Computed values

HSE06@PBE run on LiAlO2 (space group P3m1) finished: calculated E_gap = 3.71 eV
revPBE run on Ni3Cu (space group No. 139), at a pressure of 6 GPa finished: calculated E_gap = 0.00 eV
HSE06@PBE run on BaSrO2 (space group R-3m), +2.25% shear strain between [0001] and [11-20] finished: calculated E_gap = 3.95 eV
MS2 run on Al3In3N4P2 (space group No. 156) finished: calculated E_gap = 0.00 eV
r²SCAN run on GaRu2P (space group No. 4) (remark: doubtful: so small a gap may close between the k-points) finished: calculated E_gap = 0.07 eV
HSE06 run on B3 AlP, +1.6% biaxial strain parallel to (111), zero out-of-plane strain finished: calculated E_gap = 2.35 eV; vs observed: unstrained AlP (F-43m): band gap 2.45 eV (300 K, indirect absorption edge)
HSEsol run on chalcopyrite GaCuS2 (space group No. 122), starting from the monoclinic Cc structure finished: calculated E_gap = 1.89 eV; vs observed: band gap 2.53 eV
GGA-PBEsol run on In3NiPd (space group No. 156), uniaxial [0001] strain of +1.5% finished: calculated E_gap = 0.00 eV